DFT results

* InAl5Sb6 (P3m1), neutral Sb vacancy (site 4 of 6), 48-atom cell, from the pure elements: AM05 (remark: doubtful: it includes the strain energy of another functional's geometry) E_f 3.26 eV
* AgSbGa2S5 (P3m1), two-dimensional (2D) nanosheet, 1 layer: rev-vdW-DF2 (remark: doubtful) vacuum work function 4.18 eV
* Cs4Mg2SnSi (Amm2): r2SCAN meta-GGA bulk modulus B 12 GPa
* TaNb2C3 (C2/m), neutral Nb vacancy (site 3 of 3), 36-atom cell, from the pure elements: r2SCAN meta-GGA E_f 4.10 eV
* 211 MAX phase Ta2AlC: r2SCAN meta-GGA density of states N(E) averaged over approximately EF ± 0.4 eV 0.296 states/eV per atom
* InGa3Al2Te6 (Cm): HSE06+D3 mixing energy relative to Ga2AlTe3 and In2AlTe3 in the C2/m structure 0.218 meV atom⁻¹
* Li3HTeO4 (P21/m), Li-site Cu (site 1 of 2), 1 in 12: r2SCAN+D3(BJ) length of lattice vector a 5.414 Å, lattice parameter b 6.302 Å, lattice parameter c 6.486 Å, average of the 4 shortest interatomic distances from the doping site 2.103 Å, ΔV_atom/V_atom 0.182 %
* (100) Zn2NBr surface (Pna21), 6.2 Å film: HSE06 hybrid DFT calculated energy band gap 3.30 eV [measured: bulk Zn2NBr (Pna21): band gap = 3.28 eV]